Within DFT (r2SCAN), the (0001) surface of LuScPdB3C3Bi (R3) is found to have a surface energy per unit area of 1.41 J/m². Within DFT (r2SCAN), the (11-1) surface of Ta6O (C2/c) is found to have a surface energy per unit area of 2.24 J/m². Within DFT (r2SCAN), GeMnO4 (No. 31) is found to have a bulk modulus B of 253 GPa. Within DD-r2SCANH with spin-orbit coupling, CuAlS2 (copper aluminum sulfide) (No. 26) is found to have a calculated electronic band gap of 3.35 eV. When CuAlS2 (I-42d) is measured, the band gap is 3.49 eV (300 K, optical).